Computed values

AM05 run on rock-salt LaS (Fm-3m) (remark: the same as without the splitting, since it is a metal in AM05) finished: highest zone-centre mode frequency (LO/TO splitting included) = 264 cm-1
RPBE run on Na2Ti2As2O (I4/mmm, no. 139) finished: Ti spin moment = 0.37 Bohr magnetons
rev-vdW-DF2 run on gadolinium oxide (Ia-3, no. 206) finished: calculated band-gap energy = 3.1 eV [expt.: band gap 5.2 eV]
r2SCAN0 run on carlinite (thallium(I) sulfide), on the r2SCAN+rVV10 structure finished: calculated band-gap energy = 2.1 eV [expt.: band gap 1.12 eV (anti-CdI2-type superstructure, optical absorption)]
LAK run on mercury chromium selenide (Fd-3m, no. 227) finished: formation energy from the elements = -0.6 eV per atom
revTPSS run on BGSe (Pc, no. 7) finished: calculated band-gap energy = 1.8 eV [expt.: band gap 2.73 eV]
rev-vdW-DF2 run on rhombohedral Sb2Te3 (R-3m) finished: longitudinal elastic wave velocity = 3.17 km/s, shear wave velocity = 1.86 km/s, θ_D = 184 K [expt.: longitudinal speed of sound 2.95 km/s (polycrystal, 300 K, resonant ultrasound), transverse speed of sound 1.75 km/s (polycrystal, 300 K, resonant ultrasound), Debye temperature 160 K]
RPBE run on B1 calcium oxide finished: unit-cell parameter a = 4.889 Å [expt.: a = 4.81 Å (powder, X-ray diffraction)]
PBE+D3 run on silver dimolybdate (P-1, no. 2) finished: static dielectric constant = 19 [expt.: static permittivity 13.3 (ceramic, microwave, sintered at 460 C)]
r²SCAN run on α-pentatantalum trisilicide (I4/mcm, no. 140) finished: atomization energy per atom = 7.35 eV per atom
RPBE run on scandium fluoride (Pm-3m, no. 221) finished: volume per atom = 17 Å³/atom [expt.: volume 16.15 Å³/atom (300 K, diffraction)]
HSE06+D3 run on ytterbium telluride (Fm-3m, no. 225) finished: isotropic shear modulus = 31.3 GPa, isotropic modulus of elasticity E = 76.0 GPa, isotropic transverse contraction ratio = 0.216, second-order elastic constant C11 = 121 GPa, second-order elastic constant C12 = 6.5 GPa, second-order elastic constant C13 = 6.5 GPa
r²SCAN run on Bi4GeTe7 (P-3m1, no. 164) finished: volume per atom = 35 Å³/atom
GGA-PBEsol run on rock salt zirconium carbide (Fm-3m, no. 225) finished: formation energy from the elements = -0.9 eV per atom [expt.: formation enthalpy -48.5 kcal/mol (298 K)]
optB88-vdW run on Magnéli phase V5O9 (P-1) finished: volume per atom = 10 Å³/atom [expt.: volume 9.99 Å³/atom (diffraction)]
RPBE run on YbVO4 (I41/amd) finished: volume per atom = 14 Å³/atom [expt.: volume 12.87 Å³/atom (diffraction)]